Q: What does r2SCAN meta-GGA give for orthorhombic Na3Dy2(BO3)3 [#38]?
A: The cell volume per atom is 11.0 Å^3/atom.

Task: estimate the r2SCAN meta-GGA result for orthorhombic ordered Cs0.5Rb0.5OCN [#28].
Answer: cell volume per atom 19.8 Å^3/atom

Q: What does r2SCAN+U give for rhombohedral FeCrO3 [#148]?
A: The cell volume per atom is 9.9 Å^3/atom.

Q: What does HSE06 hybrid DFT give for cubic Bi(HF2)3 [#200]?
A: The cell volume per atom is 9.6 Å^3/atom.

Q: What does r2SCAN meta-GGA give for cubic LiCa2Ga [#225]?
A: The cell volume per atom is 26.1 Å^3/atom.

Task: estimate the r2SCAN meta-GGA result for rhombohedral KCa9 [#166].
Answer: cell volume per atom 45.1 Å^3/atom

Q: What does r2SCAN meta-GGA give for rhombohedral SrCu2In [#166]?
A: The cell volume per atom is 23.2 Å^3/atom.

Q: What does r2SCAN meta-GGA give for orthorhombic Ni2Si3P5 [#44]?
A: The cell volume per atom is 17.0 Å^3/atom.

Q: What does r2SCAN meta-GGA give for trigonal Li2LuON [#156]?
A: The cell volume per atom is 10.5 Å^3/atom.

When Hg2GeSe4 (I-4) is measured, the volume is 25.93 Å³/atom (diffraction).
Task: estimate the r2SCAN+rVV10 result for Hg2GeSe4 [Pmn21].
Answer: cell volume per atom 27.2 Å^3/atom

Q: What does DFT (PBEsol) give for orthorhombic SrZn2O3 [#36]?
A: The cell volume per atom is 14.0 Å^3/atom.

As measured, NaSCN (Pnma) has a volume of 19.36 Å³/atom (diffraction).
Task: estimate the HSE06 hybrid DFT result for rhombohedral sodium thiocyanate [#160].
Answer: cell volume per atom 20.5 Å^3/atom

Task: estimate the r2SCAN+rVV10 result for orthorhombic Rb3Ge2I2Br5 [#42].
Answer: cell volume per atom 36.2 Å^3/atom

Q: What does r2SCAN meta-GGA give for PaN [Fm-3m]?
A: The cell volume per atom is 15.1 Å^3/atom.

Q: What does r2SCAN+rVV10 give for orthorhombic RbBrCl2 [#62]?
A: The cell volume per atom is 30.1 Å^3/atom.

Q: What does vdW-DF-cx give for tetragonal ordered Sr0.5Ca0.5CuO2 [#123]?
A: The cell volume per atom is 12.3 Å^3/atom.